Computed values

LaAu3In4 (P4/mmm) | r2SCAN | G-modulus 23 GPa | E 64 GPa
Be15 Cu2 Nb2 (R-3m, rhombohedral) | r2SCAN | G-modulus 142 GPa | E 325 GPa
Be1 Te1 (F-43m, cubic) | r2SCAN | G-modulus 43 GPa | E 103 GPa
Mg1 O3 Si1 (P-1, triclinic) | r2SCAN | G-modulus 53 GPa | E 134 GPa [experimental value: Mg1 O3 Si1 (bridgmanite (perovskite)): shear modulus = 175 GPa (polycrystal, 298 K, Brillouin scattering); Mg1 O3 Si1 (phase not stated): Young's modulus = 90 GPa (ceramic)]
Cu2CdSnTeSe3 (Cm) | r2SCAN+rVV10 | G-modulus 21 GPa | E 56.2 GPa
cubic RbMnF3 | r2SCAN+U | G-modulus 34 GPa | E 87 GPa [experimental value: shear modulus = 34.1 GPa]
C1 Co2 Si1 Y2 (Immm, orthorhombic) | r2SCAN | G-modulus 51 GPa | E 136 GPa
As4 Hg1 Mg1 Si2 (I-4, tetragonal) | r2SCAN+rVV10 | G-modulus 33 GPa | E 86 GPa
Ca3 Mo2 O7 (Cc, monoclinic) | r2SCAN+U | G-modulus 68 GPa | E 177 GPa
Ba1 Co2 Ge2 (I4/mmm, tetragonal) | PBEsol | G-modulus 43 GPa | E 108 GPa
Li3 Ni5 O10 (P1, triclinic) | r2SCAN+U | G-modulus 62.4 GPa | E 157 GPa
C1 N1 Na1 S1 (Pnma, orthorhombic) | r2SCAN | G-modulus 8 GPa | E 21 GPa
MoAlB MAB phase | PBEsol | G-modulus 149 GPa | E 366 GPa [experimental value: shear modulus = 151.2 GPa (layered orthorhombic MoAlB, ceramic, 300 K, resonant ultrasound spectroscopy), Young's modulus = 372.9 GPa (layered orthorhombic MoAlB, ceramic, 300 K, resonant ultrasound spectroscopy)]
P3 Sc4 Te1 (P63/mmc, hexagonal) | r2SCAN | G-modulus 64 GPa | E 157 GPa
H4 Ti2 Zr1 (Fd-3m, cubic) | r2SCAN | G-modulus 74 GPa | E 188 GPa
F1 N1 Zr1 (R-3m, rhombohedral) | r2SCAN | G-modulus 17 GPa | E 46 GPa